[PBE] TiNiGe half-Heusler: modulus of rigidity (Hill average) = 83.14 GPa, Young's modulus (Voigt–Reuss–Hill average) = 209.5 GPa, C11 = 238.9 GPa, C12 = 98.50 GPa, C44 = 93.08 GPa
[PET-OMat-S (machine-learned potential)] Pb2CdTe3 in P-3m1, trigonal: modulus of rigidity (Hill average) = 12.20 GPa, Young's modulus (Voigt–Reuss–Hill average) = 33.15 GPa, C11 = 53.44 GPa, C12 = 32.66 GPa, C13 = 31.75 GPa, C33 = 53.53 GPa
[PET-MAD-S 1.6 (machine-learned potential)] CaF2-type PtGa2: modulus of rigidity (Hill average) = 9.05 GPa, Young's modulus (Voigt–Reuss–Hill average) = 26.41 GPa, C11 = 123.7 GPa, C12 = 101.6 GPa, C44 = 7.91 GPa, isotropic Poisson ratio (VRH) = 0.460
[PET-OMAD-S (machine-learned potential)] defect chalcopyrite HgAl2S4: modulus of rigidity (Hill average) = 22.62 GPa, Young's modulus (Voigt–Reuss–Hill average) = 57.12 GPa, C11 = 59.32 GPa, C12 = 28.18 GPa, C13 = 32.13 GPa, C33 = 57.63 GPa
[PBEsol] GaBP2 in P3m1, trigonal: modulus of rigidity (Hill average) = 81.78 GPa, Young's modulus (Voigt–Reuss–Hill average) = 197.2 GPa, C11 = 218.2 GPa, C12 = 52.19 GPa, C13 = 40.67 GPa
[PBEsol] ruthenium diselenide (RuSe2) in Pnnm, orthorhombic: modulus of rigidity (Hill average) = 88.29 GPa, Young's modulus (Voigt–Reuss–Hill average) = 221.3 GPa, isotropic Poisson ratio (VRH) = 0.253, longitudinal sound speed in the polycrystalline material = 5.789 km s⁻¹, transverse elastic wave velocity in the polycrystal = 3.327 km s⁻¹
[MACE-MPA-0 (machine-learned potential)] ZrInN2 in P4/mmm, 1 + 1 superlattice: modulus of rigidity (Hill average) = 71.78 GPa, Young's modulus (Voigt–Reuss–Hill average) = 189.2 GPa, isotropic Poisson ratio (VRH) = 0.318, longitudinal sound speed in the polycrystalline material = 5.950 km s⁻¹, transverse elastic wave velocity in the polycrystal = 3.072 km s⁻¹, θD from elastic constants = 438.0 K
[PBEsol] rocksalt barium selenide in Fm-3m, cubic: modulus of rigidity (Hill average) = 22.79 GPa, Young's modulus (Voigt–Reuss–Hill average) = 57.55 GPa, C11 = 93.52 GPa, C12 = 13.78 GPa, C44 = 15.39 GPa
[PBEsol] wurtzite BeO in P63mc: modulus of rigidity (Hill average) = 154.1 GPa, Young's modulus (Voigt–Reuss–Hill average) = 373.8 GPa, C11 = 435.8 GPa, C12 = 125.5 GPa, C13 = 89.37 GPa [experimental value: shear modulus 168 GPa (isotropic average of measured elastic constants), Young's modulus 400 GPa (fiber), C11 460.6 GPa (bromellite, single crystal), C12 126.5 GPa (bromellite, single crystal), C13 88.5 GPa (hexagonal)]
[MACE-MPA-0 (machine-learned potential)] B2 RuGa in Pm-3m: modulus of rigidity (Hill average) = 87.03 GPa, Young's modulus (Voigt–Reuss–Hill average) = 226.4 GPa, C11 = 308.6 GPa, C12 = 129.6 GPa, C44 = 85.44 GPa, isotropic Poisson ratio (VRH) = 0.301
[PET-MAD-S 1.6 (machine-learned potential)] B2 LuAu: modulus of rigidity (Hill average) = 30.66 GPa, Young's modulus (Voigt–Reuss–Hill average) = 83.02 GPa, C11 = 130.0 GPa, C12 = 77.15 GPa, C44 = 33.84 GPa, isotropic Poisson ratio (VRH) = 0.354
[PBEsol] antifluorite potassium selenide: modulus of rigidity (Hill average) = 8.77 GPa, Young's modulus (Voigt–Reuss–Hill average) = 22.54 GPa, C11 = 30.79 GPa, C12 = 10.83 GPa, C44 = 8.05 GPa, Γ-point frequency of the computational cell's topmost phonon branch = 152.9 1/cm
[PBEsol] SrHgO2 in R-3m, rhombohedral, (0001) biaxial strain, ε = -0.75%: modulus of rigidity (Hill average) = 14.73 GPa, Young's modulus (Voigt–Reuss–Hill average) = 41.08 GPa, C11 = 79.88 GPa, C12 = 36.65 GPa, C13 = 53.18 GPa
[PBEsol] β-cristobalite silicon dioxide in I-42d, tetragonal, (001) biaxial strain, ε = +0.75%: modulus of rigidity (Hill average) = 29.05 GPa, Young's modulus (Voigt–Reuss–Hill average) = 61.19 GPa, C11 = 84.41 GPa, C12 = -40.42 GPa, C13 = 13.33 GPa [experimental value: unstrained SiO2 (amorphous): shear modulus 30 GPa, Young's modulus 70 GPa (293 K)]
[LDA] fluorite-type strontium chloride: modulus of rigidity (Hill average) = 16.78 GPa, Young's modulus (Voigt–Reuss–Hill average) = 44.69 GPa, C11 = 82.02 GPa, C12 = 25.33 GPa, C44 = 11.65 GPa, Γ-point frequency of the computational cell's topmost phonon branch = 217.0 1/cm [experimental value: shear modulus 14.41 GPa (fluorite, single crystal, 298 K, isotropic Hill average from single-crystal elastic constants, Brillouin scattering), C11 68 GPa (fluorite, single crystal, 300 K, ultrasonic), C12 16.4 GPa, C44 9.72 GPa]
[PET-MAD-S 1.6 (machine-learned potential)] ordered Sc0.5In0.5N in P3m1, trigonal: modulus of rigidity (Hill average) = 47.29 GPa, Young's modulus (Voigt–Reuss–Hill average) = 126.8 GPa, C11 = 221.3 GPa, C12 = 115.7 GPa, C13 = 106.0 GPa, C33 = 137.8 GPa
[PBEsol] antifluorite rubidium telluride: modulus of rigidity (Hill average) = 5.68 GPa, Young's modulus (Voigt–Reuss–Hill average) = 14.84 GPa, C11 = 21.09 GPa, C12 = 8.62 GPa, C44 = 5.34 GPa
[PET-OMAD-S (machine-learned potential)] tetragonal strontium molybdate: modulus of rigidity (Hill average) = 32.40 GPa, Young's modulus (Voigt–Reuss–Hill average) = 84.08 GPa, C11 = 115.9 GPa, C12 = 60.47 GPa, C13 = 43.88 GPa, C33 = 100.1 GPa [experimental value: shear modulus 33 GPa, Young's modulus 87 GPa, C11 115.46 GPa (single crystal), C12 62 GPa (tetragonal, single crystal, 298 K), C13 48 GPa (tetragonal, single crystal, 298 K), C33 104.2 GPa (tetragonal)]
[PET-OMAD-S (machine-learned potential)] ordered Cd0.25Hg0.75Te in P-43m, cubic: modulus of rigidity (Hill average) = 9.81 GPa, Young's modulus (Voigt–Reuss–Hill average) = 27.12 GPa, Γ-point frequency of the computational cell's topmost phonon branch = 142.3 1/cm, excess enthalpy over a mechanical mixture of F-43m CdTe and F-43m HgTe = 2.741 meV/atom, isotropic Poisson ratio (VRH) = 0.382, longitudinal sound speed in the polycrystalline material = 2.639 km s⁻¹
[PBEsol] 2H-gallium antimonide: modulus of rigidity (Hill average) = 30.04 GPa, Young's modulus (Voigt–Reuss–Hill average) = 75.25 GPa, C11 = 95.54 GPa, C12 = 33.16 GPa, C13 = 22.53 GPa, C33 = 108.6 GPa [experimental value: GaSb (phase not stated): shear modulus 34.2 GPa (isotropic average); GaSb (sphalerite, F-43m): Young's modulus 76 GPa]
[PBEsol] KO3Br in R3m, rhombohedral: modulus of rigidity (Hill average) = 14.60 GPa, Young's modulus (Voigt–Reuss–Hill average) = 35.66 GPa, C11 = 48.69 GPa, C12 = 14.62 GPa, C13 = 13.36 GPa
[SevenNet-0 (machine-learned potential)] beta-brass (CuZn) in Pm-3m: modulus of rigidity (Hill average) = 13.89 GPa, Young's modulus (Voigt–Reuss–Hill average) = 40.06 GPa, C11 = 118.4 GPa, C12 = 114.9 GPa, C44 = 38.40 GPa, isotropic Poisson ratio (VRH) = 0.443 [experimental value: shear modulus 36.9 GPa (298 K, Hill average of single-crystal elastic constants, ultrasonic), C11 140 GPa (0 K, ultrasonic pulse-echo down to 4.2 K), C12 109.7 GPa (bcc, single crystal, ordered), C44 82.2 GPa (beta-brass, single crystal, 298 K, ultrasonic pulsing), Poisson's ratio 0.356 (298 K, adiabatic, Hill average of single-crystal elastic constants, ultrasonic); CuZn (bcc): Young's modulus 98.067 GPa (polycrystal)]
[PET-OMAD-S (machine-learned potential)] Sn3WO8 in Immm, orthorhombic: modulus of rigidity (Hill average) = 74.69 GPa, Young's modulus (Voigt–Reuss–Hill average) = 191.4 GPa, Γ-point frequency of the computational cell's topmost phonon branch = 652.8 1/cm, isotropic Poisson ratio (VRH) = 0.281, longitudinal sound speed in the polycrystalline material = 5.717 km s⁻¹, transverse elastic wave velocity in the polycrystal = 3.153 km s⁻¹
[PBEsol] rocksalt lithium iodide: modulus of rigidity (Hill average) = 15.01 GPa, Young's modulus (Voigt–Reuss–Hill average) = 36.89 GPa, C11 = 42.63 GPa, C12 = 12.71 GPa, C44 = 15.04 GPa, Γ-point frequency of the computational cell's topmost phonon branch = 171.8 1/cm [experimental value: shear modulus 10.89 GPa (NaCl structure, polycrystal, 298 K, Voigt-Reuss-Hill average of single-crystal constants, from single-crystal elastic constants), Young's modulus 27.45 GPa (NaCl structure, polycrystal, 298 K, Voigt-Reuss-Hill average of single-crystal constants, from single-crystal elastic constants), C11 28.5 GPa (rock salt, single crystal), C12 14 GPa (NaCl type, 298 K, adiabatic), C44 13.5 GPa (single crystal, 298 K)]
[PET-OMAD-S (machine-learned potential)] AuCu3-type lanthanum tristannide: modulus of rigidity (Hill average) = 16.51 GPa, Young's modulus (Voigt–Reuss–Hill average) = 45.28 GPa, C11 = 67.59 GPa, C12 = 53.94 GPa, C44 = 29.41 GPa, isotropic Poisson ratio (VRH) = 0.371 [experimental value: Young's modulus 64 GPa (nanoindentation), C11 70.5 GPa (295 K, inelastic neutron scattering), C12 42 GPa (295 K, inelastic neutron scattering), C44 33.5 GPa (295 K, inelastic neutron scattering)]
[PBEsol] antifluorite lithium sulphide, (110) biaxial strain, ε = -1.5%: modulus of rigidity (Hill average) = 34.94 GPa, Young's modulus (Voigt–Reuss–Hill average) = 83.78 GPa, strain energy Es = 2.359 meV/atom, average of the two in-plane principal stresses (tension taken as positive) = -1.568 GPa, isotropic Poisson ratio (VRH) = 0.199
[PBEsol] γ-silver(I) iodide: modulus of rigidity (Hill average) = 6.42 GPa, Young's modulus (Voigt–Reuss–Hill average) = 18.12 GPa, C11 = 38.80 GPa, C12 = 31.91 GPa, C44 = 9.73 GPa, Γ-point frequency of the computational cell's topmost phonon branch = 122.2 1/cm [experimental value: AgI (β, P63mc): shear modulus 4.4 GPa, Young's modulus 12 GPa]
[PET-OMAD-S (machine-learned potential)] antiperovskite Sr3PbO in Pm-3m: modulus of rigidity (Hill average) = 36.41 GPa, Young's modulus (Voigt–Reuss–Hill average) = 85.45 GPa, C11 = 85.96 GPa, C12 = 22.44 GPa, C44 = 39.88 GPa, isotropic Poisson ratio (VRH) = 0.173
[PBEsol] half-Heusler TaRuSb: modulus of rigidity (Hill average) = 75.87 GPa, Young's modulus (Voigt–Reuss–Hill average) = 201.5 GPa, C11 = 293.9 GPa, C12 = 145.3 GPa, C44 = 76.93 GPa, isotropic Poisson ratio (VRH) = 0.328
[SevenNet-l3i5 (machine-learned potential)] VMoC in R3m, rhombohedral: modulus of rigidity (Hill average) = 63.09 GPa, Young's modulus (Voigt–Reuss–Hill average) = 173.0 GPa, C11 = 334.7 GPa, C12 = 180.7 GPa, C13 = 180.4 GPa, C33 = 271.9 GPa
[PBEsol] Mg3ZnO4 in P4/mmm, -1.6% biaxial strain in the (001) plane: modulus of rigidity (Hill average) = 115.6 GPa, Young's modulus (Voigt–Reuss–Hill average) = 285.3 GPa, C11 = 368.1 GPa, C12 = 93.74 GPa, C13 = 109.1 GPa
[PET-OMAD-S (machine-learned potential)] ordered Cs0.5Rb0.5Cl in P4/mmm, tetragonal: modulus of rigidity (Hill average) = 7.27 GPa, Young's modulus (Voigt–Reuss–Hill average) = 18.66 GPa, Γ-point frequency of the computational cell's topmost phonon branch = 127.1 1/cm, excess enthalpy over a mechanical mixture of Fm-3m RbCl and Fm-3m CsCl = 10.48 meV/atom, isotropic Poisson ratio (VRH) = 0.284, longitudinal sound speed in the polycrystalline material = 2.769 km s⁻¹